crystal  space group  case  method  remark  result  lab value
cesium potassium gold bromide (CsK2Au3Br6)  C2/m  -  DFT-r2SCAN  doubtful: two programs disagree under PBEsol  lattice constant c 8.219 Å  -
CaZnOS  P63mc  +0.75% uniaxial strain along [11-20]  SCAN+rVV10  -  energy relative to the unstrained cell 0.244 meV/atom; uniaxial stress, positive in tension 0.658 GPa  -
Zr-Au compound ZrAu3  P63/mmc  -  r2SCAN+SOC  -  volume 18 Å³ per atom  -
Rh4AgLi  Pmmm  -  HISS+SOC  -  calculated band gap 0.0 eV  -
yttrium platinum boride (Y2Pt6B)  Fm-3m  -  SevenNet-l3i5 (machine-learned potential)  -  volume 17 Å³ per atom  -
Zr2PdAuCu2In2  P-4m2  -  revTPSS  -  density of states within about 0.2 eV of the Fermi level 0.220 states/eV per atom  -
hafnium tin antimonide (Hf2SnSb3)  P-4m2  +1.5% biaxial strain in the (100) plane  PET-OMAD-S (machine-learned potential)  without LO-TO splitting  top optical phonon 196 cm⁻¹  -
SrRhO6I  P312  -  DFT (LDA)  -  mean electronic relative permittivity 5.157; long-wavelength refractive index (mean over directions) 2.271; birefringence (extraordinary less ordinary index) -0.644  -
calcium oxide (CaO)  -  +1% biaxial strain in the (110) plane  PBEsol0  -  calculated band gap 5.9 eV  unstrained CaO (Fm-3m): band gap = 7.0 eV
orthorhombic SiS2  Ibam  -1.5% uniaxial strain along [100]  DD-RSH-CAM  -  calculated band gap 5.0 eV  -
cesium calcium phosphide (CsCaP)  P4/nmm  +1% biaxial strain in the (001) plane, other dimensions held  PET-OMat-S (machine-learned potential)  -  energy relative to the unstrained cell 1.186 meV/atom; mean in-plane stress, positive in tension 0.514 GPa  -
pyrite-type PtBi2  Pa-3  -  DFT-r2SCAN  -  volume 26 Å³ per atom  volume = 25.08 Å³/atom (diffraction)